First-principles data

* Pt4Zn3Ge3 [#10]: PET-OMAD-S (machine-learned potential) cell volume per atom 16 Å³/atom
* GaAl2B3N6 [#156], strained +3% in shear between [11-20] and [1-100]: SevenNet-l3i5 (machine-learned potential) total energy per atom referenced to zero strain 0.574 meV/atom, σ_shear 0.483 GPa
* Ti4Ni3P8 [#115], -1.6% equibiaxial strain in (001): PBE length of lattice vector a 3.427 Å, c lattice constant 17.16 Å, volumetric mass density 5.068 g cm⁻³, mean distance to the closest neighbouring atom 2.372 Å, min. Ni–1NN distance 2.176 Å, largest Ni–ligand distance in the first coordination shell 2.423 Å
* WZ aluminium arsenide, ε_[1-100] = +0.75%, uniaxial: LDA (remark: without LO-TO splitting) highest optical phonon frequency at Γ 362 cm-1; vs experiment: unstrained AlAs (zinc blende, F-43m): highest zone-centre phonon = 363 cm⁻¹ (Raman)
* MgCdSn2O6 [#146], ε_[0001] = +4.5%, uniaxial: r2SCAN me* 0.25 m₀
* TaAlB4 [Pmmm]: PBE lowest zone-center optical phonon frequency (negative if imaginary) 161.8 cm-1
* magnesium aluminium oxide (MgAl2O4) [#74]: rigid-ion Morse (force field) lowest zone-center optical phonon frequency (negative if imaginary) 213.1 cm-1
* La2ScIn9 [#164], +3% equibiaxial strain in (0001): WC DOS within ~0.4 eV of EF 0.507 states/eV per atom
* hexagonal tungstia [#191]: PET-MAD-S 1.6 (machine-learned potential) total energy with respect to the Pbcm structure 37.45 meV/atom
* Sr2MgWO6 [Fm-3m], +3.6% biaxial strain in the (001) plane, other dimensions held: r2SCAN mean distance to the closest neighbouring atom 2.131 Å, min. O–1NN distance 1.923 Å, largest O–ligand distance in the first coordination shell 2.154 Å
* NbWCo4 [#216]: PET-OMat-S (machine-learned potential) lowest zone-center optical phonon frequency (negative if imaginary) -56.57 cm-1
* Cs2PbSe3 [C2/m], on the lattice of Cs2SnSe3: LDA (remark: doubtful) hole effective mass mh* harmonically averaged over directions 0.422 m₀
* WNi2Al [Fm-3m], at 8 GPa: PBEsol cell volume per atom 12 Å³/atom
* PrCo10Ga3 [#42]: PBE cell volume per atom 13 Å³/atom
* Ag6ZnAl [P4/mmm]: PET-OMAD-S (machine-learned potential) cell volume per atom 16 Å³/atom
* CaMgRb2F6 [#225], ε_[001] = +0.5%, uniaxial: PBE cell volume per atom 16 Å³/atom